Simulation summary

## Li<sub>2</sub>BaSiSSe<sub>3</sub> (Cm, No. 8), Sb<sub>Se</sub> (site 1 of 2), 1 of 12 replaced
WC results
calculated largest gap near E<sub>F</sub>: 1.421 eV
calculated HOMO-LUMO gap: 0.083 eV

## Ta<sub>3</sub>V<sub>7</sub>Ge<sub>6</sub> (P-62m, No. 189)
DFT (r2SCAN) results
density of electronic states g(E) within roughly 0.4 eV on either side of the Fermi level: 0.622 states/eV per atom

## Sr2CaAu2 (P4/mbm)
MACE-MPA-0 (machine-learned potential) results
ΔE<sub>f</sub>: -0.7 eV atom⁻¹

## Ni<sub>4</sub>ZnAl (C2/m, No. 12), (1 0 0) surface plane, slab thickness = 3.8 Å
DFT (LDA) results
calculated band-gap energy: 0.0 eV

## Cd<sub>6</sub>ZnS<sub>4</sub>Se<sub>3</sub> (R3m, No. 160), As<sub>S</sub> (site 3 of 4), 1 of 12 replaced
hybrid DFT (HSE06) results
calculated largest gap near E<sub>F</sub>: 1.338 eV
calculated HOMO-LUMO gap: 0.000 eV

## AcFI<sub>2</sub>, Br<sub>I</sub> in a sheet, 1 of 18 replaced
DFT (r2SCAN) results
electron affinity: 3.1 eV

## Ta<sub>4</sub>RhCo (P4/mcc, No. 124), (1 0 1) surface plane, slab thickness = 7.8 Å
hybrid DFT (HSE06) results
remark: doubtful: it includes the strain energy of another functional's geometry
γ<sub>surf</sub>: 2.8 J m-2

## Ta<sub>5</sub>WMo<sub>4</sub> (P4/mmm, No. 123)
DFT-PBEsol results
C<sub>33</sub>: 408.0 GPa
C<sub>44</sub>: 74.15 GPa
VRH Poisson's ratio: 0.344
longitudinal sound velocity v<sub>l</sub> (polycrystalline): 4.950 km/s
transverse acoustic velocity v<sub>T</sub> in polycrystalline form: 2.413 km/s
Debye temperature Θ<sub>D</sub> from the average sound velocity: 317.9 K

## AlBiS2 (P2/c), (110) surface, 9.6 Å film
r2SCAN+SOC results
electron affinity: 4.8 eV

## IrNiSi (P4/nmm, No. 129), Ir<sub>Ni</sub><sup>×</sup>, supercell size: 24 atoms
DFT (r2SCAN) results
density of electronic states g(E) within roughly 0.4 eV on either side of the Fermi level: 0.730 states/eV per atom

## AgCu (P2<sub>1</sub>/m, No. 11), (0 0 1) surface plane, slab thickness = 6.0 Å
EAM (force field) results
γ<sub>surf</sub>: 1.1 J m-2

## Li<sub>2</sub>MgCoF<sub>6</sub> (R3, No. 146), Na<sub>Li</sub> (6-fold site), 1 of 8 replaced
DFT-PBEsol results
substitution energy: 0.6 eV

## RhNi (I4<sub>1</sub>/amd, No. 141), V<sub>Ni</sub><sup>×</sup>, 36-atom simulation cell, Rh-rich chemical potentials
r2SCAN+SOC results
remark: doubtful: it includes the strain energy of another functional's geometry
defect formation energy: 1.4 eV

## FeRh<sub>2</sub>S<sub>4</sub> (I4<sub>1</sub>/amd, No. 141)
mBEEF results
density of electronic states g(E) within roughly 0.4 eV on either side of the Fermi level: 0.646 states/eV per atom

## Ta2Nb7 (C2/m), (010) surface, 9.3 Å film
HISS results
remark: doubtful: it includes the strain energy of another functional's geometry
γ<sub>surf</sub>: 2.5 J m-2

## CsICl<sub>6</sub> (R-3m, No. 166), (11-20) surface plane, slab thickness = 20.0 Å
HSEsol results
calculated minimum direct band gap: 3.084 eV

## CuCdAlTe3 (Cm)
hybrid DFT (HSE06) results
mean atomic volume: 30 Å³/atom

## Na<sub>2</sub>CdSnCl<sub>6</sub> (R3, No. 146), Se<sub>Cl</sub> (site 1 of 2), 1 of 24 replaced
DFT-PBEsol results
total magnetic moment per cell: 1 μ_B
largest local spin magnetic moment μ<sub>spin</sub>: 0.238 μ_B

## In<sub>2</sub>Ga<sub>2</sub>P<sub>3</sub>As (P3m1, No. 156), (11-20) surface plane, slab thickness = 4.0 Å
HISS results
electron affinity: 3.5 eV

## CsKC<sub>2</sub> (Pnma, No. 62), (0 1 0) surface plane, slab thickness = 11.7 Å
DFT (r2SCAN) results
electron affinity: 0.5 eV

## YNi<sub>2</sub>Zn (Pmma, No. 51), (0 0 1) surface plane, slab thickness = 6.5 Å
SG4 results
density of electronic states g(E) within roughly 0.2 eV on either side of the Fermi level: 0.629 states/eV per atom

## Y<sub>2</sub>Ni<sub>4</sub>ZnGe<sub>3</sub> (C222, No. 21), Cu<sub>Ni</sub> (site 2 of 3), 1 of 12 replaced
DFT (r2SCAN) results
substitution energy: 0.4 eV

## TiNb2C (P63/mmc), (10-10) surface, 8.0 Å film
DFT (r2SCAN) results
γ<sub>surf</sub>: 2.7 J m-2

## TaMo (P4/nmm, No. 129), (1 0 0) surface plane, slab thickness = 8.0 Å
r2SCAN+SOC results
remark: doubtful: it includes the strain energy of another functional's geometry
γ<sub>surf</sub>: 3.5 J m-2

## CdSn<sub>7</sub>O<sub>8</sub> (Pmm2, No. 25)
DFT (LDA) results
density of electronic states g(E) within roughly 0.4 eV on either side of the Fermi level: 0.116 states/eV per atom

## RhPt<sub>2</sub>Ga<sub>2</sub> (P-3m1, No. 164)
DFT (r2SCAN) results
density of electronic states g(E) within roughly 0.2 eV on either side of the Fermi level: 0.211 states/eV per atom

## Co3Ni8 (C2/m)
DFT (r2SCAN) results
mean atomic volume: 11 Å³/atom

## Cs<sub>2</sub>Rb<sub>2</sub>OAt<sub>2</sub> (I4/mmm, No. 139), (1 0 0) surface plane, slab thickness = 14.2 Å
hybrid DFT (HSE06) results
E<sub>vac</sub> − E<sub>VBM</sub>: 3.4 eV

## LaAu4ZnAl2 (R-3m), neutral Al vacancy, 32-atom cell, from the pure elements
PET-MAD-S 1.6 (machine-learned potential) results
defect formation energy: 1.2 eV

## Sc<sub>3</sub>PdAg<sub>2</sub> (P4/mmm, No. 123), (1 0 1) surface plane, slab thickness = 9.5 Å
DFT-PBEsol results
E<sub>vac</sub> − E<sub>F</sub>: 3.5 eV

## LaAl3O6 (C2/c), (001) surface, 5.4 Å film
PBEsol+D3(BJ) results
E<sub>vac</sub> − E<sub>VBM</sub>: 5.3 eV

## Ca2AsI (R-3m)
DFT (r2SCAN) results
mean atomic volume: 31 Å³/atom
measured: volume = 31.10 Å³/atom (diffraction)